Computed values

cuprite Cu<sub>2</sub>O, (001) plane strained biaxially by -1% / PBE0 / theoretical smallest direct gap 2.701 eV; vs observed: unstrained Cu2O (Pn-3m): band gap 2.17 eV (yellow exciton series)
Al<sub>2</sub>GaN<sub>3</sub> (I4/mmm), (100) plane strained biaxially by -1.5% / LDA / volume 8.3 Å³ per atom
BaMg<sub>2</sub>Si<sub>2</sub> (I4/mmm) / PBEsol / elastic constant C33 81.78 GPa / elastic constant C44 51.84 GPa / Poisson's ratio (Hill average) 0.194 / longitudinal speed of sound in a polycrystal 5.584 km/s / transverse speed of sound in a polycrystal 3.441 km/s / elastic Debye temperature 396.2 K
TiRuNiAl (P4mm) / PBEsol / lattice constant a 3.038 Å / lattice constant c 5.692 Å / density 7.416 g/cm³ / mean distance to the nearest neighbour 2.554 Å
Cl<sub>2</sub>Pb (Fm-3m), in the BaCl<sub>2</sub> lattice / HSE06@PBE / theoretical smallest direct gap 4.731 eV; vs observed: Cl2Pb (Pnma): band gap 4.86 eV (probably a direct gap, at an unstated temperature, from optical spectra, on microcrystals embedded in NaCl)
C (Fd-3m), at 3 GPa / GW (G0W0@PBE) / theoretical smallest direct gap 7.461 eV; vs observed: C (diamond, Fd-3m) at ambient pressure: smallest direct gap 7.0 eV (approximate, optical spectrum threshold)
ordered Ta<sub>0.25</sub>Nb<sub>0.75</sub>C (Pm-3m) / PET-OMAD-S (machine-learned potential) / bulk modulus 278 GPa
ScInN2 (R-3m) / PBEsol / bulk modulus 196 GPa